Computed values

YOI (space group P4/nmm), sheet, 2 layers / PBE0@PBE / ionization energy 7.3 eV
VCrO2Cl2 (space group No. 25), free-standing 2D crystal, 1 layer / LDA+U (remark: doubtful) / ionization energy 6.4 eV
TiSSe (space group No. 186), free-standing 2D crystal, 2 layers / PBE+D3(BJ) (remark: doubtful) / ionization energy 6.0 eV
wurtzite copper(I) chloride(11-20) surface (space group No. 186), 7.4 Å film / PBE+D3(BJ) / ionization energy 5.3 eV
HgInAlO4(11-20) surface (space group No. 160), 5.0 Å film / PBE / ionization energy 6.7 eV
ordered GaP0.4As0.6(11-20) surface (space group No. 160), 8.0 Å film / r²SCAN / ionization energy 5.4 eV
Ca4ZnO5(110) surface (space group No. 87), 10.6 Å film / RPBE / ionization energy 3.0 eV
ordered Ge0.25Si0.75(100) surface (space group No. 31), 7.8 Å film, hydrogen-capped / PBE / ionization energy 4.7 eV
platinum disulfide (PtS2), free-standing 2D crystal / PBE / ionization energy 6.4 eV
yttrium tantalate (YTaO4) (space group No. 119), (100) facet, 8.0 Å film / PBEsol / ionization energy 6.6 eV
GaAl2Sb3, (11-20) slab, about 9 Å thick ({110} on the underlying cubic axes), with Bi for the outermost Sb / r²SCAN / ionization energy 4.5 eV
ScInO3(0001) surface (space group No. 148), 4.7 Å film / RPBE / ionization energy 5.1 eV
ZrSn2Se5S, free-standing 2D crystal / HSE03 / ionization energy 6.4 eV
lanthanum lutetium oxide (LaLuO3) (space group No. 11), (001) facet, 13.3 Å film / PBE+D4 / ionization energy 3.9 eV
sodium zinc antimonide (NaZnSb), (100) slab, about 9 Å thick, with Mg for the outermost Zn / PBE / ionization energy 3.4 eV
ordered SnS1.5Se0.5 (space group No. 31), free-standing 2D crystal, 1 layer / PBE+D3(BJ) (remark: doubtful) / ionization energy 6.2 eV
ordered In0.8Ga0.2Bi(100) surface (space group No. 119), 4.8 Å film / r²SCAN / ionization energy 4.6 eV
In2GaP2As(010) surface (space group No. 44), 8.2 Å film / PBEsol / ionization energy 5.0 eV
ZnSiCS, (11-20) slab, about 8 Å thick (on the ordered crystal's own axes), with Se for the outermost S / PBE / ionization energy 4.7 eV
Al2NP(11-20) surface (space group No. 156), 6.9 Å film / PBEsol / ionization energy 5.3 eV
Ga3PAs2(11-20) surface (space group No. 156), 7.9 Å film / r²SCAN+D3(BJ) / ionization energy 5.4 eV
tungsten disulfide (WS2) (space group No. 194), free-standing 2D crystal, 2 layers / optB88-vdW / ionization energy 5.5 eV [measured: WS2 (R3m): ionisation energy 5.74 eV (film, 1 layer)]
stishovite (silica) (space group No. 136), (110) facet, 11.8 Å film / PBE / ionization energy 7.9 eV [measured: SiO2 (amorphous): ionisation energy 9.4 eV]
ordered ZrSe1.5S0.5 (space group No. 8), free-standing 2D crystal, 2 layers / PBE+D3(BJ) / ionization energy 5.6 eV